Calculated properties

compound, space group, case, theory, remark, result, experiment
antifluorite Na₂S, -, -, GGA-PBEsol, -, ν_H 0.243; longitudinal wave speed c_L in a polycrystal 5.360 km s⁻¹; aggregate shear-wave velocity V_S 3.123 km s⁻¹; θ_D from elastic constants 362.9 K, -
ZnCN₂, #166, -, RPA@r2SCAN, -, formation energy from the elements -0.01 eV atom⁻¹, -
CrCo₂Zn, #225, -, PET-OMat-S (machine-learned potential), -, cell volume per atom 11.4 A^3/atom, -
Mg₂AgInSe₄, #8, -, PET-MAD-S 1.6 (machine-learned potential), -, cell volume per atom 27.1 A^3/atom, -
Sc₂ZrZnCu₂Al₃, #38, -, DFT-LDA, doubtful: it includes the strain energy of another functional's geometry, formation energy from the elements -0.44 eV atom⁻¹, -
NbAuAl, #107, -, PET-OMAD-S (machine-learned potential), -, shear modulus (VRH average) 52.97 GPa; polycrystalline Young's modulus (Hill) 142.8 GPa; single-crystal elastic constant C11 214.4 GPa; single-crystal elastic constant C12 111.7 GPa; single-crystal elastic constant C13 143.3 GPa; single-crystal elastic constant C33 184.6 GPa, -
ZnCd₃SeTe₃, #160, -, r2SCAN+SOC, doubtful: it includes the strain energy of another functional's geometry, formation energy from the elements -0.56 eV atom⁻¹, -
CuGaS2, P-4m2, on the lattice of CuGaSe2, B3PW91, -, calculated band gap 1.39 eV, unstrained CuGaS2 (phase not stated): band gap 2.4 eV (approximate)
ZrS₂, #166, biaxially strained by -0.5% in the (0001) plane, HSE06+D3(BJ), -, calculated band gap 1.42 eV, unstrained ZrS2 (P-3m1): band gap 1.7 eV
Li2ZnGeS4, I-42m, -, rev-vdW-DF2, -, cell volume per atom 19.9 A^3/atom, "Li2ZnGeS4 (Pc): volume 19.84 Å³/atom (296 K, diffraction)"
alpha-SnS, Pnma, -1.5% biaxial strain in the (001) plane, HISS, without LO-TO splitting, highest optical phonon frequency at Γ 312 cm-1, -
Ba₂LaRuO₆, #148, biaxially strained by +1.5% in the (0001) plane, HSE, not the ground state, calculated band gap 2.24 eV, -
Na₂HgBr₃Cl, #38, -, DFT-LDA, -, cell volume per atom 26.6 A^3/atom, -
YTi₂Rh₃, #123, -, MS-B86bl, -, formation energy from the elements -0.82 eV atom⁻¹, -
Sr₂Ru₄Si₃Ge, #38, at p = 2.5 GPa, optB86b-vdW, -, D(E) averaged from about 0.2 eV below to about 0.2 eV above E_F 0.384 states/eV per atom, -
CaCuAsN, P4/nmm, -, GGA-PBEsol, -, cell volume per atom 15.4 A^3/atom, -
RbLi₂PBr₆, #148, -, r²SCAN, doubtful, electron effective mass m* 1.02 m₀, -
MgCu₂B₂, #139, -, r²SCAN, -, cell volume per atom 10.5 A^3/atom, -
NaNCO, #160, at p = 2.5 GPa, DFT-LDA, -, electron effective mass m* 0.63 m₀, -
MnCrB2, Amm2, -, r²SCAN, -, cell volume per atom 8.4 A^3/atom, -
Ba₂ZnO₃, #36, -, rigid-ion Morse (force field), doubtful; without LO-TO splitting, highest optical phonon frequency at Γ 783 cm-1, -
monoclinic NiP2, C2/c, -, r²SCAN, -, calculated smallest direct gap 0.555 eV, "band gap 0.5 eV (monoclinic, polycrystal, thermal gap extrapolated to 0 K, resistivity vs temperature)"
MgV₂O₆, #12, "-3.6% strain along the [100] axis, no transverse cell relaxation", r²SCAN, -, static refractive index n(0) averaged over directions 1.998, -
ZnTe, #181, uniaxial strain ∥ [1-100]: -0.8%, r²SCAN, -, cell volume per atom 25.8 A^3/atom, unstrained ZnTe (F-43m): volume 28.22 Å³/atom (diffraction)
FrCsRhF₅, #47, -, GGA-PBEsol, -, shear modulus (VRH average) 13.13 GPa; polycrystalline Young's modulus (Hill) 33.50 GPa; ν_H 0.276; longitudinal wave speed c_L in a polycrystal 2.845 km s⁻¹; aggregate shear-wave velocity V_S 1.583 km s⁻¹; θ_D from elastic constants 187.5 K, -
InSb₃SSe₅, #8, -, PET-OMAD-S+D3(BJ) (machine-learned potential), -, shear modulus (VRH average) 22.67 GPa; polycrystalline Young's modulus (Hill) 58.79 GPa; highest zone-center phonon frequency of the computed cell 211.7 cm-1; ν_H 0.297, -
Ir₇Rh₂, #162, -, HSE, -, formation energy from the elements -0.02 eV atom⁻¹, -
In2TeS, R3m, -, r2SCAN+D3(BJ)-ATM, -, formation energy from the elements -0.46 eV atom⁻¹, -
L12 Ni₃Sn, -, -, HSE, -, D(E) averaged from about 0.2 eV below to about 0.2 eV above E_F 0.427 states/eV per atom; mean Fermi velocity ⟨v_F⟩ 2.331 10⁵ m/s, -
ScHf₂NbO₈, #82, -, GGA-PBEsol, -, single-crystal elastic constant C13 84.57 GPa; single-crystal elastic constant C33 311.4 GPa; single-crystal elastic constant C44 22.11 GPa; ν_H 0.393; longitudinal wave speed c_L in a polycrystal 5.564 km s⁻¹; aggregate shear-wave velocity V_S 2.339 km s⁻¹, -
Ga₃B₄P₇, #119, -, HSE, -, calculated band gap 1.11 eV, -
Y₅C, #12, -, r²SCAN, -, cell volume per atom 28.3 A^3/atom, -